Calculated properties

cerium copper ruthenium silicide (Ce₂CuRuSi₂) in P4̄m2, (001)-plane biaxial strain: +1.5% by PBEsol+SOC -> theoretical band gap 0.00 eV
V₃Si₅C₈ in P3m1 by MACE-MPA-0 (machine-learned potential) -> ΔH_f -0.07 eV per atom
SrPbSn2O6 in I-42m by GW (G0W0@HSE06) -> theoretical band gap 3.81 eV
NbS₂ (niobium disulfide) in P6̄m2, P = 2 GPa by rev-vdW-DF2 -> mean density of states in a window of roughly ±0.2 eV centred on E_F 0.897 states/eV per atom, mean Fermi speed 2.541 10⁵ m/s
Sc-Ru-Co-Zn compound Sc₄RuCo₂Zn in R3̄m by PBEsol+DMFT -> highest long-lived on-site d-electron moment in the paramagnetic (PM) phase 0.232 μB, largest instantaneous d-electron local moment 1.447 μB, quasi-particle mass in units of the bare band mass 1.236
BaRuO3 in P63mc, -1.5% biaxial strain in the (10-10) plane by PET-MAD-S 1.6 (machine-learned potential) -> cell volume per atom 14.3 Å³/atom; vs measured: unstrained BaRuO3 (R-3m): volume = 13.78 Å³/atom (diffraction)
C₈H₄Cl₂N₂ in C2/c, P = 2 GPa by rVV10 -> harmonic mean of the directional hole effective masses 1.498 m0
Ag3InP2O8 in C2/m by MACE-MPA-0 (machine-learned potential) -> cell volume per atom 13.4 Å³/atom
Pt-Li-Cu compound Pt₇LiCu₄ in Pmm2, at the lattice parameters of Ni₇LiCu₄ by HSE06 -> theoretical band gap 0.00 eV
MnCo2Ga3 in P4/mmm by HISS -> mean density of states in a window of roughly ±0.2 eV centred on E_F 0.321 states/eV per atom, spin polarisation near the Fermi level -29.83 %, maximum local spin moment 4.465 μB
Zr-Ti-Ir-Cu compound ZrTiIr₄Cu₂ in P4/mmm, (100)-plane biaxial strain: +1% by PBEsol -> mean density of states in a window of roughly ±0.4 eV centred on E_F 0.712 states/eV per atom, strain energy E_s 2.605 meV per atom, avg. in-plane stress (+ = tension) 3.291 GPa
GaYN2 in P-3m1 by r2SCAN+D3(BJ) -> cell volume per atom 14.2 Å³/atom